Calculated properties

rhombohedral V2IrNiSi2 [#160] by PET-OMat-S (machine-learned potential) -> formation energy -0.47 eV/atom
bcc Ni by DFT (r2SCAN) -> density of states within about 0.2 eV of the Fermi level 1.116 states/eV per atom, mean Fermi velocity 3.864 10⁵ m/s, spin polarisation near the Fermi level -72.10 %, largest spin moment on one atom 0.693 μB, energy relative to the fcc structure 119.1 meV/atom [experimental value: Ni (Fm-3m): ordered moment = 0.62 μB (for Ni, neutron scattering)]
hexagonal RhCo [#187] by DFT-PBEsol -> elastic constant C12 166.7 GPa, elastic constant C13 134.2 GPa, elastic constant C33 446.1 GPa, elastic constant C44 105.5 GPa, largest spin moment on one atom 1.890 μB
tetragonal Ge4Sn [#119] by DFT-PBEsol -> volume 25.7 Å³/atom